DFT results

According to DFT-PBEsol, the (100) surface of MgAg2GeTe4 (space group I-42m) (6.3 Å film) has an ionisation energy of 5.37 eV.
Measurements on ZrS2 (P-3m1) find an ionisation energy of 6.9 eV (single crystal, (001) face, photoemission threshold). At the rVV10 level, a sheet of ZrS2 (space group R-3m) (3 layers) shows an ionisation energy of 6.57 eV.
According to r2SCAN+D3(BJ), the (010) face of orthorhombic Cu1 La1 O3 (space group Pbcm, orthorhombic) (thickness t = 6.3 Å) has an ionisation energy of 4.88 eV.
At the DFT-HSE06 level, the (010) face of monoclinic Al1 Ga3 Se1 Te5 (space group Cm, monoclinic) (thickness t = 6.2 Å) shows an ionisation energy of 5.77 eV.
At the DFT-PBEsol level, the (112̄0) face of rhombohedral Cd1 Se2 Te2 Zn3 (space group R3m, rhombohedral) (thickness t = 8.4 Å) shows an ionisation energy of 5.44 eV.
According to HISS+SOC, the (101̄1) face of trigonal O6 Os2 Sr1 (space group P3̄1m, trigonal) (thickness t = 3.4 Å) has an ionisation energy of 5.19 eV.
At the HSE12s level, a Pb substitutional on As (Pb_As) in a sheet of As1 P3 (1 in every 12 substituted) (remark: doubtful) shows an ionisation energy of 5.71 eV.
At the DFT-HSE06 level, the (001) face of monoclinic Al1 Cl4 Ga1 (space group P2₁/c, monoclinic) (thickness t = 9.4 Å) shows an ionisation energy of 7.60 eV.
At the DFT-HSE06 level, the (100) face of tetragonal Ca1 H4 K1 Rb1 (space group I4mm, tetragonal) (thickness t = 11.0 Å) shows an ionisation energy of 4.65 eV.
At the DFT-PBEsol level, the (101̄0) face of trigonal Ba1 O8 Ti1 V2 (space group P3̄m1, trigonal) (thickness t = 9.5 Å) shows an ionisation energy of 7.31 eV.
According to r2SCAN+D4+SOC, a nanosheet of monoclinic Ga3 In1 S1 Se3 (space group Pm, monoclinic) (2-layer slab) (remark: doubtful) has an ionisation energy of 5.70 eV.
According to DFT-HSE06, the (112̄0) face of rhombohedral Ba2 Se1 Te1 (space group R3̄m, rhombohedral) (thickness t = 9.5 Å) has an ionisation energy of 4.48 eV.
According to DFT-PBEsol, the (010) surface of IrAsTe (space group Pca21) (18.5 Å film) has an ionisation energy of 4.98 eV.
At the HISS level, the (100) surface of Zn2TaN3 (space group Cmc21) (9.7 Å film) shows an ionisation energy of 6.66 eV.
At the r2SCAN+D4 level, the (101) face of tetragonal Br4 Cl2 Rb2 Te1 (space group I4/m, tetragonal) (thickness t = 18.3 Å) shows an ionisation energy of 6.15 eV.
According to DFT-HSE06, the (100) face of beta-TaNO (thickness t = 4.9 Å) has an ionisation energy of 7.38 eV.
At the HISS level, a (100)-oriented film of Al3 O6 Y1 (approximately 10 Å thick, indexed in the ordered unit cell, with Lu on the outermost Al sites) shows an ionisation energy of 2.82 eV.
At the DFT-HSE06 level, the (11-20) surface of MgCd3ZnTe5 (space group R3m) (9.0 Å film) shows an ionisation energy of 5.90 eV.
According to rVV10, a sheet of Bi2In2Sb2Te9 (space group Cm) (2 layers) (remark: doubtful) has an ionisation energy of 5.25 eV.
At the TASK level, a neutral S-on-Ti antisite in a sheet of TiS3 (32-atom cell) (remark: doubtful) shows an ionisation energy of 5.16 eV.
At the r2SCAN+rVV10 level, a nanosheet of monoclinic Ag1 Cr1 F1 O3 (space group C2/m, monoclinic) (2-layer slab) shows an ionisation energy of 7.59 eV.
According to DFT-r2SCAN, the (11-20) surface of ZrHgS2 (space group R-3m) (5.4 Å film) has an ionisation energy of 5.11 eV.
At the r2SCAN+D3(BJ) level, the (101̄0) face of hexagonal Al2 O3 (space group P6₃/mmc, hexagonal) (thickness t = 5.2 Å) shows an ionisation energy of 6.79 eV.
At the DFT (LDA) level, the (11-20) surface of delafossite ScCuO2 (space group R-3m) (6.4 Å film) shows an ionisation energy of 4.87 eV.
At the DFT-PBEsol level, the (110) surface of chalcopyrite AgInSe2 (space group I-42d) (4.3 Å film) shows an ionisation energy of 5.85 eV.
At the SCAN+rVV10 level, the (010) face of monoclinic Bi1 Ca1 Cl1 O2 (space group P2₁/m, monoclinic) (thickness t = 10.2 Å) shows an ionisation energy of 5.71 eV.
At the DFT-HSE06 level, the (112̄0) face of hexagonal Ag1 As2 Au1 Ba2 (space group P6̄m2, hexagonal) (thickness t = 6.8 Å) shows an ionisation energy of 3.86 eV.
At the DFT-r2SCAN level, the (112̄0) face of rhombohedral Al1 As3 Ga4 Sb2 (space group R3m, rhombohedral) (thickness t = 4.1 Å) shows an ionisation energy of 5.37 eV.
At the DFT-HSE06 level, the (010) face of orthorhombic Cl3 Rb1 Sn1 (space group Amm2, orthorhombic) (thickness t = 19.0 Å) (remark: doubtful: the cells may differ in a second way, such as a distortion that only some of them made, so their differences needn't come from the stated change) shows an ionisation energy of 5.35 eV.
According to HSE03, the (100) face of orthorhombic As1 Ga3 In2 Sb4 (space group Imm2, orthorhombic) (thickness t = 4.4 Å) has an ionisation energy of 5.01 eV.
At the DFT (LDA) level, the (001) face of wolframite InTaO₄ (space group P2/c, monoclinic) (thickness t = 5.2 Å) shows an ionisation energy of 7.25 eV.
According to rVV10, a nanosheet of orthorhombic In2 S1 Se1 (space group Pmn2₁, orthorhombic) (2-layer slab) has an ionisation energy of 5.94 eV.